{"compound": "PdNiGe2", "space_group": "Pmn21", "system": "(100) surface, 3.5 Å film", "method": "GGA-PBEsol", "mean distance to the nearest neighbour [Å]": 2.438, "distance between the film's outermost nuclei [Å]": 2.678, "shortest distance between two atoms [Å]": 2.438}
{"compound": "scandium orthoaluminate(11-20) slab", "space_group": "No. 161", "system": "5.0 Å slab", "method": "GGA-PBE", "remark": "doubtful: it includes the strain energy of another functional's geometry", "surface energy [J/m2]": 1.35}
{"compound": "Sn5GeN8", "space_group": "No. 6", "method": "GGA-PBEsol", "remark": "doubtful: the cell and its end members may not have kept one structure", "energy of mixing from Sn3N4 and Ge3N4 in the P63/m structure [meV/atom]": 28.95}
{"compound": "Au4O3S3(100) slab", "space_group": "No. 5", "system": "12.9 Å slab", "method": "GGA-PBEsol", "remark": "doubtful: it includes the strain energy of another functional's geometry", "surface energy [J/m2]": 1.12}
{"compound": "cuprite (red copper oxide)", "method": "PBE0", "theoretical widest gap near the Fermi level [eV]": 2.708, "theoretical gap between filled and empty levels [eV]": 2.708, "experiment": "band gap = 2.1 eV (298 K)"}
{"compound": "In3GaSb4", "space_group": "P-43m", "method": "GGA-PBEsol", "formation energy [eV/atom]": -0.09}
{"compound": "W2Mo2S5Se3", "system": "iodine at the selenium position (ISe) (site 2 of 3) in a sheet, 16.7% I-doped", "method": "HSEsol", "theoretical gap between filled and empty levels [eV]": 1.119, "net spin moment of the cell [μB]": 1, "largest spin moment on one atom [μB]": 0.779}
{"compound": "chalcopyrite CuInS2", "space_group": "I-42d", "system": "(110) surface, 5.9 Å film", "method": "GGA-PBE", "ionization energy [eV]": 5.20, "experiment": "CuInS2 (I-42d): ionisation energy = 5.05 eV"}
{"compound": "Rh2CoNi2Al5", "space_group": "C2/m", "method": "PET-OMat-S (machine-learned potential)", "remark": "without LO-TO splitting", "highest zone-center phonon frequency [cm-1]": 358}
{"compound": "Zn3STe2", "space_group": "No. 156", "method": "HSE06@PBE", "theoretical smallest direct gap [eV]": 1.234}
{"compound": "vacancy-ordered double perovskite cesium chlorostannate", "space_group": "No. 225", "method": "MS2", "remark": "doubtful: it includes the strain energy of another functional's geometry", "formation energy [eV/atom]": -1.70}
{"compound": "LiAg3H4F8", "space_group": "No. 166", "method": "vdW-DF2", "energy of mixing from AgHF2 and LiHF2 in the R-3m structure [meV/atom]": 16.28}
{"compound": "In3Ga3Se5Te", "space_group": "Cm", "system": "sheet, 1 layer", "method": "MACE-MPA-0+D3(BJ) (machine-learned potential)", "cleavage energy [J/m2]": 0.29}
{"compound": "graphite (carbon)", "space_group": "No. 194", "system": "neutral hydrogen in an interstitial position (H_{i}), 36-atom cell, μ_i = μ_i(pure element)", "method": "rev-vdW-DF2", "formation energy [eV]": 1.56}
{"compound": "hcp Co", "space_group": "P63/mmc", "system": "(0001) surface, 6.0 Å film", "method": "PW91", "net magnetic moment [μB/atom]": 1.62}
{"compound": "Ga4PN3", "space_group": "No. 215", "system": "neutral antisite nitrogen on the phosphorus sublattice (NP), 64-atom simulation cell", "method": "GGA-PBE", "theoretical gap between filled and empty levels [eV]": 0.031}
{"compound": "Si3CSn2", "space_group": "Imm2", "system": "(010) surface, 11.8 Å film", "method": "GGA-PBE", "remark": "doubtful: it includes the strain energy of another functional's geometry", "surface energy [J/m2]": 0.97}
{"compound": "hafnium(III) nitride", "space_group": "No. 194", "method": "vdW-DF-C09", "remark": "doubtful", "mean Fermi velocity [10⁵ m/s]": 5.114}
{"compound": "WRuSi", "space_group": "No. 157", "system": "neutral silicon vacancy (VSi) (9-fold site), 27-atom cell, μ_i = μ_i(pure element)", "method": "MACE-MPA-0 (machine-learned potential)", "formation energy [eV]": 2.33}
{"compound": "Mn2SeTe", "space_group": "No. 8", "system": "neutral selenium vacancy (VSe), 32-atom simulation cell", "method": "r2SCAN+rVV10", "theoretical widest gap near the Fermi level [eV]": 0.901, "theoretical gap between filled and empty levels [eV]": 0.901, "experiment": "Mn2SeTe (alloy, P63mc): band gap = 2.7 eV (film, UV-visible optical transmission)"}
{"compound": "elemental iron", "system": "slab model of the (001) surface, ~10 Å thick, outermost Fe replaced by Ru", "method": "GGA-PBEsol", "net magnetic moment [μB/atom]": 1.83}
{"compound": "lithium calcium germanate", "space_group": "No. 121", "method": "HSE06@PBE", "theoretical smallest direct gap [eV]": 6.189}
{"compound": "Ni2Al5", "space_group": "No. 139", "system": "zinc at the aluminum position (ZnAl) (4-fold site), 20% Zn-doped", "method": "GGA-PBEsol", "density of states within about 0.4 eV of the Fermi level [states/eV per atom]": 0.377}
{"compound": "GeSiO4(001) slab", "space_group": "No. 4", "system": "14.3 Å slab", "method": "HSE06@PBE", "electron affinity [eV]": 5.02}
{"compound": "GeSb4Te4", "space_group": "No. 164", "system": "tin at the antimony position (SnSb) (6-fold site), substituted fraction x = 1/16", "method": "revPBE", "remark": "doubtful: it includes the strain energy of another functional's geometry", "substitution energy [eV]": -0.60}
{"compound": "Nb4CN2(100) slab", "space_group": "No. 139", "system": "4.4 Å slab", "method": "GGA-PBE", "surface energy [J/m2]": 1.57}
{"compound": "SrPtIn2", "space_group": "No. 63", "method": "WC", "remark": "doubtful: it includes the strain energy of another functional's geometry", "formation energy [eV/atom]": -0.70}
{"compound": "Zr3Ti2Si3", "space_group": "P63/mcm", "method": "GGA-PBE", "density of states within about 0.4 eV of the Fermi level [states/eV per atom]": 0.606}
{"compound": "Ga3As2Sb", "space_group": "C2", "system": "(100) surface, 18.5 Å film", "method": "GGA-PBEsol", "mean distance to the nearest neighbour [Å]": 2.478, "distance between the film's outermost nuclei [Å]": 17.20, "shortest distance between two atoms [Å]": 2.417}
{"compound": "indium gallium zinc oxide(11-20) slab", "space_group": "No. 160", "system": "5.0 Å slab", "method": "PBE0+D4", "remark": "doubtful: the cell's symmetry or starting geometry may have kept it from a lower structure", "theoretical band gap [eV]": 3.31, "experiment": "bulk InGaZnO4 (R-3m): band gap = 3.27 eV (powder, optical gap)"}
{"compound": "Ge2SSe", "space_group": "No. 26", "system": "nanosheet, 2L", "method": "HSE06@PBE", "remark": "doubtful", "ionization energy [eV]": 5.05, "experiment": "Ge2SSe (alloy, Pnma): ionisation energy = 5.6 eV (XPS)"}
{"compound": "HfSi3O8", "space_group": "No. 12", "system": "nitrogen at the oxygen position (NO) (site 1 of 3), 12.5% N-doped", "method": "DFT-LDA", "net spin moment of the cell [μB]": 1, "largest spin moment on one atom [μB]": 0.566}